DFT results

With HSE06@PBE, we obtain for a (100)-oriented ordered Sn0.25Si0.75 surface (Pmn2_1) (H-terminated 6.0 Å slab) a computed energy band gap of 2.04 eV. With DFT (PBE), we obtain for a (110)-oriented Rh surface (10.7 Å thick) a computed energy band gap of 0.00 eV. Experimentally, bulk Rh (Fm-3m) has a band gap of 0 eV (a metal, no gap). With vdW-DF-C09, we obtain for a (110)-oriented CdTe surface (11.7 Å thick) a computed energy band gap of 1.39 eV. As measured, bulk CdTe (F-43m) has a band gap of 1.5 eV (bulk). With PBE+D3(BJ), we obtain for In6Se5S (Cm) a computed energy band gap of 0.35 eV. With DFT (PBE), we obtain for the (0001) surface of β-Ge3N4 (P63/m) (6.2 Å film) a computed energy band gap of 1.12 eV. Calculations on a sheet of PtSeTe with DFT (PBE) yield a computed energy band gap of 0.99 eV. With HSE06@PBE, we obtain for a (100)-oriented t-HfO2 surface (8.9 Å thick) a computed energy band gap of 4.88 eV. As measured, bulk HfO2 (phase not stated) has a band gap of 5.8 eV. With RPBE, we obtain for the (111) surface of antifluorite Be2B (Fm-3m) (13.2 Å film) a computed energy band gap of 0.00 eV. Calculations on an ultrathin sheet of SnSSe (Cm) (2-layer) with HSE06@PBE yield a computed energy band gap of 1.50 eV. In experiments on SnSSe (alloy, P-3m1), the band gap is 1.59 eV (nanostructure, diffuse reflectance). Calculations on the (100) surface of Si3C2Ge (I-4m2) (6.6 Å film) with DFT (PBE) yield a computed energy band gap of 0.00 eV. With DFT (r2SCAN), we obtain for a (010)-oriented SbPO4 surface (P2_1/m) (10.9 Å thick) a computed energy band gap of 3.97 eV. With hybrid DFT (HSE06), we obtain for BeBrCl (Ima2) a computed energy band gap of 6.98 eV. Calculations on Zn2GeSiN4 (Pc) with DFT (LDA) yield a computed energy band gap of 2.42 eV. Calculations on D022 NbAl3 with DFT (r2SCAN) yield a computed energy band gap of 0.00 eV. Experiment gives NbAl3 (phase not stated) a band gap of 0 eV (metallic, no gap). With DFT (PBEsol), we obtain for TiVSi2 (Pmm2) a computed energy band gap of 0.00 eV. Calculations on Cs2SnI6 (Fm-3m) with r2SCANh yield a computed energy band gap of 0.76 eV.